Computed values

* Cs₂Ag₂TiSe₄ (No. 132), on the lattice of Cs2Ag2TiS4: r2SCAN computed band gap 1.33 eV
* WMoS₄ (No. 187), at 4 GPa: HSE06 computed band gap 1.18 eV [expt.: WMoS4 (alloy, P63/mmc) at ambient pressure: band gap 1.4 eV (photoluminescence at ambient conditions)]
* AgBiS2 (R-3m): HSE06@PBE computed band gap 1.18 eV [expt.: AgBiS2 (phase not stated): band gap 0.9 eV (reflectivity)]
* Li₂BrCl (No. 166): PBEsol+D3 computed band gap 4.99 eV
* LiAg5Ge2 (Pm), on the lattice of LiAg5Sn2: PBEsol computed band gap 0.00 eV
* tetragonal bismuth(III) oxyiodide: LDA computed band gap 1.40 eV [expt.: band gap 1.7 eV (powder, diffuse-reflectance absorption edge)]
* Bi2S3, sheet, +6% uniaxial strain along a shortest lattice vector: PBE computed band gap 0.75 eV
* Ge₃Si₃N₈ (No. 174), +1.5% biaxial strain in the (0001) plane: PBEsol computed band gap 2.63 eV